Computed values

CaAgZn2 (space group Fm-3m, #225) by DFT-PBEsol → density 6.311 g/cm³, mean distance to the nearest neighbour 2.877 Å, lattice constant a 6.644 Å, mean distance from the Ca site to its 8 nearest neighbours 2.877 Å
Ba2CoB2O6 (space group C2/m) by DFT-r2SCAN → net magnetic moment 0.00 μB/atom
silicon dioxide (space group C222_1, #20), -1.5% isotropic strain within the (100) plane by DFT-HSE06 → calculated smallest direct gap 7.591 eV; vs experiment: unstrained SiO2 (P42/mnm): optical gap = 8.75 eV (single crystal, 290 K, optical absorption threshold)
MgCdZnO3 (space group P3m1, #156) by MACE-MPA-0 (machine-learned potential) → formation energy -1.79 eV/atom
RuNi3GeSi3 (space group R3) by DFT-r2SCAN → calculated band gap 0.00 eV
MgZn2O3 (space group Cm, #8), (010) plane strained biaxially by +2%, remaining dimensions unchanged by HSE06@PBE → calculated smallest direct gap 2.978 eV; vs experiment: MgZn2O3 (alloy, P63mc): band gap = 3.99 eV (film, optical transmission)
K2SbNbO6 (space group Pmm2, #25) by DFT-PBE → mean electron effective mass 0.23 m_e
LaOBiS2, freestanding sheet, -0.8% in-plane biaxial strain by DFT-PBE → energy relative to the unstrained cell 1.673 meV/atom, mean in-plane stress, positive in tension -1.850 N/m